First-principles data

Ag₃Pt intermetallic (Pm3̄m, no. 221), under biaxial strain of +0.75% in the (001) plane by PET-OMAD-S (machine-learned potential) => V/N 16.1 A^3/atom
Cd₅ZnS₅Se (P31m, no. 157) by PBEsol => θD^el 226.1 K
hexagonal diamond Si (P63/mmc) by r²SCAN => θD^el 655.6 K [expt.: Si (Fd-3m): Debye temperature = 645 K (compiled low-temperature limit)]
lead cadmium telluride Pb₅CdTe₆ (C2/m, no. 12) by GFN1-xTB (tight binding) (remark: without LO-TO splitting) => highest phonon wavenumber at q = 0 (without LO–TO splitting) 162 cm⁻¹
PbTiO₃ (lead titanate) (P4mm, no. 99) by LDA (remark: doubtful) => static k value 147.1 [expt.: static permittivity = 200 (tetragonal perovskite, 298 K)]
magnesium zinc oxide MgZnO₂ (P3m1, no. 156) by LDA+U => V/N 11.5 A^3/atom
CoAuIn₂ intermetallic (Cmmm, no. 65), under biaxial strain of +3% in the (100) plane by PBE => a-axis length 5.427 Å, b lattice parameter 9.906 Å, cell length c 9.554 Å, density ρ 9.418 g/cc, mean NN distance 2.751 Å, distance from gold to the closest atom in its first coordination shell 2.714 Å
Zn₂HfGeO₆ (R3, no. 146) by PBE => conduction-band effective mass 0.30 mₑ
PrOI (praseodymium oxyiodide) (P4/nmm, no. 129) by PBE => density ρ 5.641 g/cc, mean NN distance 2.715 Å, a-axis length 4.059 Å, cell length c 10.14 Å, mean I-site bond distance (CN = 18) 4.119 Å [expt.: a = 4.085, c = 9.162 Å (PbFCl type)]
dyscrasite (Ag₃Sb) (Pmm2, no. 25) by SevenNet-l3i5 (machine-learned potential) (remark: doubtful: it relaxed to a cell whose proportions differ from the given one's by over 8%) => V/N 20.3 A^3/atom [expt.: volume = 18.93 Å³/atom (diffraction)]
Ti2GeSi3 (P2/c) by PBEsol => DOS within ~0.4 eV of EF 0.355 states/eV per atom
MgCdPI (P3m1), +1% biaxial strain in the (0001) plane by PBE+D3(BJ) (remark: without LO-TO splitting) => highest phonon wavenumber at q = 0 (without LO–TO splitting) 398 cm⁻¹
Cu₆S₃SeTe₂ (P3m1, no. 156) by PET-OMat-S (machine-learned potential) => enthalpy of formation -0.12 eV/atom
NiCu intermetallic (P6̄m2, no. 187), under biaxial strain of -2% in the (0001) plane by PBEsol (remark: doubtful) => a-axis length 2.425 Å, cell length c 20.77 Å, density ρ 9.594 g/cc, mean NN distance 2.425 Å, distance from copper to the closest atom in its first coordination shell 2.425 Å, maximum first-shell bond length around copper 2.549 Å
BaCaTi2O6 (P4/mmm), +1% biaxial strain in the (001) plane by PET-MAD-S 1.6+D3(BJ) (machine-learned potential) => lowest zone-centre optic mode frequency (negative when imaginary) -169.3 cm⁻¹
zinc tin oxide ZnSn₃O₄ (P4mm, no. 99) by rev-vdW-DF2 => V/N 17.7 A^3/atom
orthorhombic barium titanate by PBEsol => a-axis length 3.961 Å, b lattice parameter 5.684 Å, cell length c 5.706 Å, density ρ 6.028 g/cc, mean NN distance 2.071 Å, minimum distance from Ti to any other atom 1.867 Å [expt.: a = 3.984, b = 5.674, c = 5.692 Å (diffraction, on the paper's own axes); BaTiO3 (phase II): density = 6.02 g/cm³ (calculated density, as from X-ray cell)]
Ba2Si3Ge (C2) by PBEsol => DOS within ~0.4 eV of EF 0.331 states/eV per atom
Hf3Se5Te, sheet, +1.6% uniaxial strain along a shortest lattice vector, other dimensions held by PBE => IP 5.35 eV
C (carbon) (Fd3̄m, no. 227), under biaxial strain of -0.5% in the (001) plane by LCBOP (force field) => V/N 5.6 A^3/atom [expt.: unstrained C (Fd-3m): volume = 5.67 Å³/atom (283 K, diffraction)]
MgGeN₂ (magnesium germanium nitride) (P3m1, no. 156) by GW (G0W0 from PBE) => calculated Eg 1.34 eV [expt.: MgGeN2 (Pna21): band gap = 4.28 eV (film, optical transmittance)]
Mg2Cd4Se3Te3 (P3m1), -1.6% uniaxial strain along [11-20] by revPBE+D3(BJ) => calculated lowest direct bandgap 0.545 eV
GePbC2 (P-6m2) by rVV10 => incompressibility 56 GPa
Mg₅In₂ intermetallic (C2/m, no. 12), +3% biaxial strain in (100), no Poisson relaxation by PBEsol => mean NN distance 3.005 Å, distance from magnesium to the closest atom in its first coordination shell 2.985 Å, maximum first-shell bond length around magnesium 3.882 Å
Fe13Sn3 (Pm-3m) by PBEsol => enthalpy of formation 0.03 eV/atom
cadmium zinc selenide CdZnSe₂ (R3m, no. 160) by PBE => density ρ 5.234 g/cc, mean NN distance 2.534 Å, a-axis length 4.212 Å, cell length c 20.80 Å, mean Se-site bond distance (CN = 4) 2.589 Å
PtO (platinum(II) oxide) (P4₂/mmc, no. 131), fixed PdO cell by PET-MAD-S 1.6+D3(BJ) (machine-learned potential) (remark: without LO-TO splitting) => highest phonon wavenumber at q = 0 (without LO–TO splitting) 712 cm⁻¹ [expt.: unstrained PtO (P42/mmc): highest zone-centre phonon = 657 cm⁻¹ (B1g, highest of Raman-active modes only, Raman scattering)]
Sn₂GeTe₃ (P3̄m1, no. 164), +2.4% strain along [11̄00], no Poisson relaxation by LDA => strain-induced change in total energy 3.663 meV/atom, uniaxial tensile stress (negative in compression) 1.856 GPa
GeSi3C6 (Cm), +1.2% biaxial strain in the (010) plane by PBE => V/N 10.1 A^3/atom
Ge4Si3C (Cm), -2.4% biaxial strain in the (001) plane by r²SCAN => maximum first-shell bond length around silicon 2.395 Å, εzz (z normal to the (001) plane) 1.562 %
ZrS₂ (zirconium disulfide) (Pca2₁, no. 29), -0.75% uniaxial deformation along [100] by r²SCAN => directionally averaged hole effective mass (harmonic mean) 0.483 mₑ, strain-induced change in total energy 0.552 meV/atom, uniaxial tensile stress (negative in compression) -1.177 GPa
GeTe (germanium telluride), ultrathin sheet by PBEsol => IP 4.30 eV